Computed values

Cu3BrI2 [Imm2], (100) surface, 4.2 Å film | HSE06 | theoretical lowest direct band-gap energy E$_{dir}$: 3.217 eV
SnGeSTe [R3m], (11-20) surface, 8.2 Å film | HSE06@PBE | theoretical lowest direct band-gap energy E$_{dir}$: 1.204 eV
Mg$_{2}$ZnSTe$_{2}$ [P3m1, trigonal], (11$\bar{2}$0)-oriented surface, film thickness 6.5 Å | PBE | theoretical lowest direct band-gap energy E$_{dir}$: 2.087 eV
Bi$_{2}$Te$_{3}$ (dibismuth tritelluride) [R$\bar{3}$m, rhombohedral], nanosheet, 1 layer thick | HSE06 | theoretical lowest direct band-gap energy E$_{dir}$: 1.826 eV [expt.: bulk Bi2Te3 (R-3m): smallest direct gap 0.18 eV]
CdTe (cadmium(II) telluride), thin film exposing the (110) face, ≈9-Å-thick layer | HSE06@PBE | theoretical lowest direct band-gap energy E$_{dir}$: 2.154 eV
ZrTiO$_{4}$ (zirconium titanate) [I$\bar{4}$m2, tetragonal], (100)-oriented surface, film thickness 5.8 Å | HSE06 | theoretical lowest direct band-gap energy E$_{dir}$: 4.464 eV [expt.: bulk ZrTiO4 (alloy, Pbcn): band gap 3.65 eV (diffuse reflectance at room temperature)]
PbSnSeTe [R3m], (11-20) surface, 4.4 Å film | HSE06@PBE | theoretical lowest direct band-gap energy E$_{dir}$: 1.609 eV
SrCl2 [Pnnm] | r2SCAN+D3(BJ) | theoretical lowest direct band-gap energy E$_{dir}$: 6.064 eV [expt.: SrCl2 (Fm-3m): band gap 7.5 eV]
K2Sn2AsSb [P3m1], (11-20) surface, 8.7 Å film | PBE0@PBE | theoretical lowest direct band-gap energy E$_{dir}$: 1.733 eV
rhombohedral moly disulfide, nanosheet, 1 layer thick | LDA (VWN) | theoretical lowest direct band-gap energy E$_{dir}$: 1.782 eV
InGaAlAs$_{3}$ [Imm2, orthorhombic] | HSE06@PBE | theoretical lowest direct band-gap energy E$_{dir}$: 0.930 eV
CaZnF$_{4}$ [Cmmm, orthorhombic], (010)-oriented surface, film thickness 10.6 Å | vdW-DF-cx | theoretical lowest direct band-gap energy E$_{dir}$: 4.665 eV
BiSb$_{3}$Te$_{6}$ [Cm, monoclinic], nanosheet, thickness of 2 layers | PBE+D3 | theoretical lowest direct band-gap energy E$_{dir}$: 0.448 eV [expt.: bulk BiSb3Te6 (alloy, R-3m): band gap 0.17 eV (FTIR absorption edge)]
alpha-quartz silicon(IV) oxide [P3$_{1}$21, trigonal], (0001)-oriented surface, film thickness 9.1 Å | HSE06@PBE | theoretical lowest direct band-gap energy E$_{dir}$: 5.681 eV [expt.: bulk SiO2 (P42/mnm): optical gap 8.75 eV (single crystal, 290 K, optical absorption threshold)]
CdHgSe$_{2}$ [P3m1, trigonal], (11$\bar{2}$0)-oriented surface, film thickness 4.4 Å | HSE06 | theoretical lowest direct band-gap energy E$_{dir}$: 2.535 eV
MgCdSTe [R3m, rhombohedral], (11$\bar{2}$0)-oriented surface, film thickness 4.3 Å | HSE06 | theoretical lowest direct band-gap energy E$_{dir}$: 3.475 eV